{"compound": "antiperovskite Ca3SnO", "method": "AFQMC on the volume (with the RPA's size correction and r²SCAN's curve)", "bulk modulus from auxiliary-field quantum Monte Carlo [GPa]": 59, "volume from auxiliary-field quantum Monte Carlo [Å^3/atom]": 22.35, "measured": "volume = 22.59 Å³/atom (diffraction)"}
{"compound": "ScSe2", "space_group": "C2/m", "method": "AFQMC on the volume (with the RPA's size correction)", "bulk modulus from auxiliary-field quantum Monte Carlo [GPa]": 44, "volume from auxiliary-field quantum Monte Carlo [Å^3/atom]": 23.79, "volume correction ΔV/V from AFQMC [%]": -2.8}